r²SCAN gives BaIn$_{2}$ in Imma a max. phonon frequency of 137 cm^-1, a mean phonon frequency of 88 cm^-1, a T$_{D}$ derived from the average phonon frequency of 169 K, a largest gap in the vibrational density of states (VDOS) of 0 cm^-1, an E$_{ZPE}$ of 16.4 meV/atom and a c$_{V}$(298 K) of 0.201 kJ/(kg K).

r²SCAN predicts that O$_{7}$P$_{2}$Pt in P2$_{1}$/c (calculated at 300 K) has a cutoff frequency for 50% of the phonon heat transport of 51 cm^-1 and a cutoff frequency for 90% of the phonon heat transport of 122 cm^-1.

HSE06 with spin–orbit coupling gives GeHgTe$_{4}$Tl$_{2}$ in I$\bar{4}$2m an intrinsic carrier density at 300 K of 1.6e+16 cm⁻³, an intrinsic carrier density at 600 K of 1.1e+18 cm⁻³ and an intrinsic carrier density at 900 K of 6.7e+18 cm⁻³.

r²SCAN+rVV10 gives NdSe$_{2}$ in P2$_{1}$/c (calculated at 300 K) a third- to second-order force ratio F$_{3}$/F$_{2}$ in percent at classical thermal displacements of 16, a four-phonon share of heat-carrying phonon scattering in per cent of 6 and a coherence contribution to lattice thermal conductivity in percent of 7.

r²SCAN gives SrBON in P21/c an electron polaron coupling constant α of 2.46, an electron polaron binding energy E$_{p}$ of 137 meV, a m*$_{pol}$ (electron) of 1.1 m_0, a Fröhlich α (holes) of 8.48 and a ⟨ħω_LO⟩ of 53 meV.

r²SCAN+U predicts that LiFeO2 in Pna21 has a c$_{V}$(298 K) of 0.777 kJ/(kg K).

r²SCAN with spin–orbit coupling gives hole-type charge carriers in SbScSe$_{3}$ in R3m (remark: The undoped crystal's own electrons and holes change the coefficient by 10 μV/K or more up to 10¹⁸ per cm³ at 900 K, and the second set's often at heavier doping and lower temperature too. Those values hang on the gap, and on giving electrons and holes the same relaxation time. r2SCAN usually makes a gap too narrow. HSE06 gives these bands a gap of 0.98 eV) a thermoelectric power (TEP) at 900 K with doping of 1e+18 per cubic centimetre of 454 uV/K, a thermoelectric power (TEP) at 900 K with doping of 1e+19 per cubic centimetre of 400 uV/K, a thermoelectric power (TEP) at 900 K with doping of 1e+20 per cubic centimetre of 213 uV/K and a thermoelectric power (TEP) at 900 K with doping of 1e+21 per cubic centimetre of 58 uV/K.

r²SCAN predicts that AgInO$_{8}$W$_{2}$ in P2/c has a root-mean-square displacement of Ag along one axis at 298 K of 0.114 Å, a root-mean-square displacement of In along one axis at 298 K of 0.075 Å, a root-mean-square displacement of W along one axis at 298 K of 0.069 Å and a root-mean-square displacement of O along one axis at 298 K of 0.091 Å.

r²SCAN with spin–orbit coupling gives conduction electrons in ClO$_{4}$Tl in Pnma a maximum power factor per unit relaxation time (PF/τ) for Seebeck magnitudes ≥ 100 μV/K at 300 K of 12 ×10¹⁰ W/(m K² s).

r²SCAN predicts that rock-salt InN in Fm$\bar{3}$m has a volume of 13 Å³/atom. In the lab, InN (P63mc) shows a volume of 15.39 Å³/atom (diffraction).

r²SCAN gives LiBeP in P4/nmm a highest polar LO phonon frequency of 638 cm^-1.

r²SCAN gives S$_{6}$Si$_{2}$Sn in C2/c a root mean square displacement (RMSD) of Sn along the crystallographic a axis at 298 K of 0.100 Å, a r.m.s. amplitude of vibration of tin parallel to the b axis at 298 K of 0.111 Å, an rms vibrational amplitude of tin in the c direction at 298 K of 0.120 Å, a root mean square displacement (RMSD) of Si along the crystallographic a axis at 298 K of 0.101 Å, a r.m.s. amplitude of vibration of silicon parallel to the b axis at 298 K of 0.100 Å and an rms vibrational amplitude of silicon in the c direction at 298 K of 0.100 Å.

r²SCAN gives Ge$_{3}$Y$_{5}$ in P6$_{3}$/mcm a directionally averaged linear thermal expansion coefficient α$_{L}$ at 1000 K of 10.8 ×10⁻⁶ K⁻¹.

r²SCAN predicts that ZrNiBC in P4/nmm has a temperature coefficient of resistance (TCR) at 300 K of 0.45 % per K, a resistivity ρ at T = 77 K of 2.2 μΩ-cm, a 8 nm wire resistivity at 300 K along the best of three axes of 29 μΩ-cm, a current-weighted average electron MFP ⟨ℓ⟩ at 300 K of 4.4 nm, a Drude momentum relaxation time at 300 K of 8.1 fs and an electronic thermal conductivity from the Wiedemann–Franz law at 300 K of 27 W/m·K.

r²SCAN predicts that Bi$_{2}$CoTi$_{4}$ in I4/mcm has a % change in a per 1% change in cell volume of 0.38 and a percent change in lattice parameter c per 1% change in volume of 0.24.

r²SCAN predicts that melilite-type Be$_{2}$GeO$_{7}$Pr$_{2}$ has a mean on-site interatomic force constant (IFC) for Pr of 227 N/m, a mean on-site interatomic force constant (IFC) for Be of 252 N/m, a mean on-site interatomic force constant (IFC) for Ge of 604 N/m and a mean on-site interatomic force constant (IFC) for O of 245 N/m.

r²SCAN+rVV10 gives C$_{2}$H$_{12}$ClNNa$_{2}$O$_{8}$P$_{2}$ in P2$_{1}$/m a centroid of the Na-projected phonon DOS of 194 cm^-1, a centroid of the C-projected phonon DOS of 802 cm^-1, a centroid of the P-projected phonon DOS of 612 cm^-1, a centroid of the O-projected phonon DOS of 460 cm^-1, a centroid of the N-projected phonon DOS of 731 cm^-1 and a centroid of the H-projected phonon DOS of 1667 cm^-1.

r²SCAN predicts that GaMg$_{2}$N$_{4}$Sb in Pmn2$_{1}$ (calculated at 600 K) has a cutoff frequency for 50% of the phonon heat transport in 100 nm grains of 112 cm^-1 and a cutoff frequency for 90% of the phonon heat transport in 100 nm grains of 269 cm^-1.

r²SCAN+rVV10 predicts that CrPSeS3 in C2/m (remark: without LO-TO splitting) has an ω$_{max}$(Γ) of 585 cm^-1.

r²SCAN gives Ca$_{3}$P$_{14}$Si$_{8}$ in P2$_{1}$/c (remark: without LO-TO splitting) an ω$_{max}$(Γ) of 524 cm^-1.

r²SCAN+U gives Ce2Br5 in P21/m a distance to the convex hull of 0.0 meV/atom and a mass per unit volume of 4.91 g/cm³.

r²SCAN predicts that BS$_{3}$Y in P2$_{1}$/c has a root-mean-square displacement of Y along one axis at 298 K of 0.093 Å, a root-mean-square displacement of B along one axis at 298 K of 0.093 Å and a root-mean-square displacement of S along one axis at 298 K of 0.096 Å.

r²SCAN with spin–orbit coupling predicts that hole-type charge carriers in O$_{3}$Rh$_{2}$(II) (remark: The undoped crystal's own electrons and holes change the coefficient by 10 μV/K or more up to 10¹⁸ per cm³ at 600 K and up to 10¹⁹ at 900 K, and the second set's often at heavier doping and lower temperature too. Those values, of which some even have their sign reversed, hang on the gap, and on giving electrons and holes the same relaxation time. r2SCAN usually makes a gap too narrow. HSE06 gives these bands a gap of 2.53 eV) has a thermoelectric power (TEP) at 900 K with doping of 1e+18 per cubic centimetre of -240 uV/K, a thermoelectric power (TEP) at 900 K with doping of 1e+19 per cubic centimetre of 452 uV/K, a thermoelectric power (TEP) at 900 K with doping of 1e+20 per cubic centimetre of 466 uV/K and a thermoelectric power (TEP) at 900 K with doping of 1e+21 per cubic centimetre of 273 uV/K.

r²SCAN+rVV10 and r²SCAN predicts that AsCaSeY in R3m has a k²_max (thickness-shear mode) of 0.2 %, a maximum effective transverse piezoelectric coefficient e$_{31}$,f of 0.15 C/m2 and an energy-harvesting figure of merit FOM_max of 0.15 GPa.